Computed values

Q: What does hybrid DFT (HSE06) give for tetragonal SrLiSF (P4/nmm)?
A: The V/N is 18 A^3/atom.

Q: What does DFT (r2SCAN) give for Li2ClI (I-42d) (+1.5% biaxial strain in the (001) plane)?
A: The V/N is 26 A^3/atom.

Task: estimate the HSE06+D3 result for monoclinic ZrS2Br2 (C2/m) (under biaxial strain of -1% in the (001) plane).
Answer: V/N 27 A^3/atom

Q: What does PET-MAD-S 1.6+D3(BJ) (machine-learned potential) give for tetragonal AgCu2PSe4 (I-42m)?
A: The V/N is 21 A^3/atom.

Task: estimate the MS-PBEl result for RbCdF2Br (P4mm).
Answer: V/N 26 A^3/atom

Q: What does DFT (PBEsol) give for InBAl2Sb4 (I-4)?
A: The V/N is 27 A^3/atom.

Q: What does DFT (r2SCAN) give for InNbO4 (Pnc2) (-1.2% biaxial strain in the (001) plane)?
A: The V/N is 12 A^3/atom.
Experiment gives unstrained InNbO4 (P2/c) a volume of 11.96 Å³/atom (diffraction).

Q: What does PET-OMAD-S (machine-learned potential) give for tetragonal Ta4Nb4NiPd3 (I4mm) (at 3 GPa)?
A: The V/N is 16 A^3/atom.

Q: What does optB88-vdW give for orthorhombic Mg2La3Ga (Cmmm)?
A: The V/N is 29 A^3/atom.

Task: estimate the hybrid DFT (HSE06) result for MgZrIrIn (F-43m) (+3% biaxial strain in the (001) plane).
Answer: V/N 18 A^3/atom

Q: What does PET-OMAD-S (machine-learned potential) give for tetragonal Pd2Au2Zn (I4/mmm)?
A: The V/N is 15 A^3/atom.

Task: estimate the MS0 result for rhombohedral GaAlB3N5 (R3m) (under biaxial strain of -0.75% in the (0001) plane).
Answer: V/N 8 A^3/atom